Simulation summary

- ordered Hf0.5Zr0.5S2 (space group C2/m), nanosheet, 1 layer: LDA theoretical energy band gap 0.88 eV
- LuS, (001) slab, about 11 Å thick, with Zr for the outermost Lu: PBEsol theoretical energy band gap 0.00 eV
- HfZrTiSiO8 (space group I-4m2): GW (G0W0 from PBE) theoretical energy band gap 5.87 eV
- AlAsGa2P2 (11-20) (space group P3m1), 5.9 Å film: HSE06@PBE theoretical energy band gap 0.95 eV
- scheelite-type INaO4 (001), 14.7 Å film: PBE0@PBE theoretical energy band gap 5.01 eV
- ordered In0.5Ga0.5N (100) (space group Pmn21), 8.4 Å film: HSE06@PBE theoretical energy band gap 1.85 eV [experimental value: In0.5Ga0.5N (alloy, wurtzite, P63mc): band gap = 1.75 eV (film, 295 K, optical absorption)]
- CdSSeZn (11-20) (space group R3m), 6.0 Å film: HSE06@PBE theoretical energy band gap 2.78 eV [experimental value: Cd0.5Zn0.5S0.5Se0.5 (wurtzite, P63mc): band gap = 2.45 eV (film, 300 K, optical transmission)]
- ordered In0.5Ga0.5P (space group Cm): r2SCAN theoretical energy band gap 1.46 eV [experimental value: In0.5Ga0.5P (phase not stated): band gap = 1.83 eV (p-type)]
- AsNb (100) (space group I41md), 6.9 Å film: PBEsol theoretical energy band gap 0.00 eV [experimental value: bulk AsNb (I41md): band gap = 0 eV (metallic, no gap)]
- BiGeSbTe4 (space group R3m): HSE06 theoretical energy band gap 0.41 eV [experimental value: BiGeSbTe4 (trigonal, R-3m): band gap = 0.2 eV]
- GeBi2Te4 (space group R3m), sheet, 2 layers: LDA theoretical energy band gap 0.00 eV [experimental value: bulk GeBi2Te4 (trigonal, R-3m): band gap = 0.19 eV]
- O4RhTa (space group I41md): HSE06@PBE theoretical energy band gap 2.65 eV